DFT results

As measured, Mg2Hg (Pnma) has a volume of 21.05 Å³/atom (diffraction). MACE-MPA-0 (machine-learned potential) gives Mg₂Hg (Pnma, #62) a mean atomic volume of 21.6 Å³/atom.
LDA gives a sheet of Hf2S3Se an ionization potential (IP) of 6.24 eV.